Computed values

At the PBEsol level, zinc blende CdS [F-43m, No. 216] (biaxial ε<sub>∥</sub> = -3%, (001) plane) shows a calculated min. direct gap of 0.945 eV. In experiments on unstrained CdS (cubic, F-43m), the band gap is 2.5 eV (direct).

At the GW (G0W0 from PBEsol) level, ordered W<sub>0.5</sub>Mo<sub>0.5</sub>Se<sub>2</sub> [Pmma, No. 51] (biaxial ε<sub>∥</sub> = +1%, (001) plane) shows a calculated min. direct gap of 1.409 eV. When unstrained W0.5Mo0.5Se2 (alloy, P63/mmc) is measured, the smallest direct gap is 1.56 eV (optical absorption at room temperature).